Within DFT (LDA), a (11-20)-oriented surface of rhombohedral Al₅Ag₂Ni in R3m, rhombohedral (d_slab = 4.3 Å) (remark: doubtful: the cells may differ in a second way, such as a distortion that only some of them made, so their differences needn't come from the stated change) is found to have a workfunction of 4.4 eV. Within DFT-r2SCAN, a Bi dopant on an Al site (site 4 of 4) in kyanite (Al₂SiO₅) (1/8 substitution) (remark: doubtful: the cell isn't fully relaxed) is found to have a theoretical largest E_g near the Fermi energy of 4.420 eV and a theoretical electronic gap between occupied and empty levels of 4.420 eV. Experiment gives undoped Al2SiO5 (kyanite, P-1) a band gap of 9.4 eV (300 K, normal-incidence specular reflectance). Within HSE12, a (10-11)-oriented surface of rhombohedral CoIr in R-3m, rhombohedral (d_slab = 9.1 Å) (remark: doubtful: the cells may be in different spin or electronic states, so their differences needn't come from the stated change) is found to have a workfunction of 4.8 eV. A Cr dopant on a Fe site (site 2 of 2) in tetragonal Al₄Fe₃Mn in P4/mmm, tetragonal (1/12 substitution) was studied in DFT-PBEsol, where its mean density of states in a window of roughly ±0.4 eV centred on E_F equals 0.989 states/eV per atom, its spin polarization around the Fermi energy equals -50.87 %, its net magnetic moment of the simulation cell (spin only) equals 17.27 Bohr magnetons and its maximum local spin moment equals 2.356 Bohr magnetons. Within DFT-HSE06, a (010)-oriented surface of monoclinic Zn₅SeTe₄ in Cm, monoclinic (d_slab = 8.5 Å) is found to have a theoretical lowest direct bandgap of 2.755 eV. Within DFT-PBEsol, a (100)-oriented surface of orthorhombic IrCr in Cmmm, orthorhombic (d_slab = 11.4 Å) is found to have a surface formation energy of 3.3 J/m². Within DFT-PBEsol, Mn3Co in P4/mmm (remark: doubtful) is found to have an isotropic aggregate V_P of 6.338 km s⁻¹, a transverse acoustic velocity v_T in polycrystalline form of 3.533 km s⁻¹ and an elastic Debye temperature θ_D of 526.4 K. A (101)-oriented surface of tetragonal CoFe₂B₂ in P4/mbm, tetragonal (d_slab = 3.8 Å) was studied in PBEsol+SOC, where its surface formation energy equals 3.2 J/m². Ga substituting for Ge in La10Ge3As3 in P-62m (1 in 6) was studied in MACE-MPA-0 (machine-learned potential), where its ΔE_sub equals 0.7 eV. rhombohedral Ga₄InP₅ in R3m, rhombohedral was studied in DFT-HSE06, where its theoretical lowest direct bandgap equals 2.052 eV. YGaO3 in R-3c was studied in SCAN+rVV10, where its formation energy per atom equals -3.1 eV/atom. A Mg dopant on a P site in a sheet of AgP₂VS₆ (1/4 substitution) was studied in DFT-PBEsol (remark: not the ground state; doubtful), where its electron affinity (EA) equals 5.6 eV. Within DFT (LDA), a (001)-oriented surface of trirutile Bi₂MgO₆ (d_slab = 4.9 Å) is found to have a theoretical band gap of 0.5 eV. Measurements on Bi2MgO6 (P42/mnm) find an optical gap of 1.8 eV (at an unstated temperature, on a degenerate n-type polycrystal). An Al dopant on a Ga site (site 3 of 3) in a sheet of Ga₃InSe₄ (1/12 substitution) was studied in DFT-HSE06 (remark: doubtful), where its electron affinity (EA) equals 3.8 eV. The (100) surface of BeCd3Te4 in I-42m (12.5 Å film) was studied in WC (remark: doubtful: it includes the strain energy of another functional's geometry), where its surface formation energy equals 0.8 J/m². Within HISS, the (11-20) surface of Ti4InGeC2 in P-6m2 (7.7 Å film) is found to have a workfunction of 3.4 eV. Fe substituting for Pt (site 2 of 2) in Hf2Pt2Se3Te5 in P1 (1 in 4) was studied in DFT-r2SCAN (remark: doubtful: it includes the strain energy of another functional's geometry), where its ΔE_sub equals 1.2 eV. A Mg dopant on an Al site in cubic AlTi₃C in Pm-3m, cubic (1/8 substitution) was studied in DFT-HSE06, where its mean density of states in a window of roughly ±0.4 eV centred on E_F equals 0.449 states/eV per atom. A (11-20)-oriented surface of trigonal Al₂BPAs₂ in P3m1, trigonal (d_slab = 3.7 Å) was studied in DFT-HSE06 (remark: doubtful: it includes the strain energy of another functional's geometry), where its surface formation energy equals 0.4 J/m². A (10-11)-oriented surface of rhombohedral Ni₂CoFe₂ in R-3m, rhombohedral (d_slab = 8.5 Å) was studied in DFT-PBEsol, where its net magnetic moment μ equals 1.6 Bohr magnetons per atom. rhombohedral CuAgCo₂ in R3m, rhombohedral was studied in vdW-DF-cx, where its net magnetic moment μ equals 0.8 Bohr magnetons per atom. A Sc dopant on a Zr site in cubic V₄NbZr in F-43m, cubic (1/4 substitution) was studied in DFT (LDA), where its mean density of states in a window of roughly ±0.4 eV centred on E_F equals 1.655 states/eV per atom. Within r2SCAN+D3(BJ), monoclinic Al₃In₃S₂Te₄ in Cm, monoclinic is found to have a formation energy per atom of -0.5 eV/atom. monoclinic AlZnLa in C2/m, monoclinic was studied in DFT-r2SCAN, where its lattice parameter a equals 10.73 angstrom, its unit-cell edge length b equals 4.664 angstrom, its unit cell dimension c equals 7.680 angstrom, its theoretical density equals 5.550 g/cm3, its average nearest-neighbor distance equals 2.822 angstrom and its β (conventional cell) equals 134.0 degrees. Within DFT-HSE06, a neutral Zr vacancy in tetragonal Mn₂ZrB₂ in I4/mmm, tetragonal (relative to the pure elements, supercell of 25 atoms) (remark: doubtful: it includes the strain energy of another functional's geometry) is found to have a defect formation energy of 5.6 eV. tetragonal SnNi₅Se₂ in I4/mmm, tetragonal was studied in DFT (LDA), where its formation energy per atom equals -0.3 eV/atom. orthorhombic Cu₂₁SiGe₂ in Immm, orthorhombic was studied in vdW-DF2 (remark: doubtful: it includes the strain energy of another functional's geometry), where its formation energy per atom equals 0.2 eV/atom. Within GW (G₀W₀@r2SCAN), Al2Se3 in Imm2 is found to have a theoretical lowest direct bandgap of 2.741 eV. As measured, Al2Se3 (wurtzite, P63mc) has a band gap of 3.1 eV (298 K). Within DFT-r2SCAN, orthorhombic La₂Sr₂O₅ in Cmce, orthorhombic is found to have a CBM effective mass of 1.31 m_0. Within DFT-PBEsol, a (11-20)-oriented surface of rhombohedral HgCd₄STe₄ in R3m, rhombohedral (d_slab = 9.0 Å) is found to have an electron affinity (EA) of 4.1 eV. Within DFT-r2SCAN, tetragonal TcCs₂Br₄I₂ in I4/mmm, tetragonal (remark: doubtful: a missing or small moment may come from starting with too little spin, or none) is found to have a mean density of states in a window of roughly ±0.4 eV centred on E_F of 0.881 states/eV per atom. Within DFT-PBEsol, a Zn dopant on a W site in wolframite-type magnesium tungstate (1/4 substitution) is found to have a net magnetic moment of the simulation cell (spin only) of 4 Bohr magnetons and a maximum local spin moment of 0.850 Bohr magnetons.